Simulation summary

* AuPdSi4 [P4/mmm, tetragonal]: PET-OMat-S (machine-learned potential) (remark: doubtful: the cell is unstable against strain in DFT) bulk modulus B0 125 GPa
* CuFeBr2I2 [P1], +2% biaxial strain in the (010) plane: WC highest spin magnetic moment among all atomic sites 3.437 μB
* cubic antiperovskite Ca3GeO [Pm-3m, cubic]: GGA-PBEsol theoretical Eg 0.00 eV; vs measured: Ca3GeO (Imma): band gap = 0.8 eV (powder, diffuse reflectance)
* AsGePSnZn [P1, triclinic], under biaxial strain of +1% in the (001) plane: revTPSS (remark: doubtful: the gap is so narrow that the bands may be crossed or inverted) theoretical Eg 0.07 eV
* C2NbV2 [R-3m, rhombohedral], using the HfV2C2 cell parameters: DFT-LDA N(E) within ~0.2 eV of EF 0.582 states/eV per atom
* AgPd2Zr [P63/mmc, hexagonal]: PET-OMAD-S (machine-learned potential) mean atomic volume 17.5 Å3/atom
* ordered Hf0.5Ti2.5Fe2Cu [I4/mmm, tetragonal]: TM N(E) within ~0.4 eV of EF 0.739 states/eV per atom
* Fe2Sb3 [R-3c, rhombohedral], under biaxial strain of -0.75% in the (0001) plane: r2SCAN+rVV10 N(E) within ~0.2 eV of EF 0.678 states/eV per atom, spin polarization near EF -26.67 %, highest spin magnetic moment among all atomic sites 2.390 μB